First-principles data

hexagonal YGa2 (P6/mmm), +1.5% [0001] uniaxial strain; DFT (PBEsol); volume: 20.4 Å³ per atom [measured: unstrained YGa2 (P6/mmm): volume 21.10 Å³/atom (diffraction)]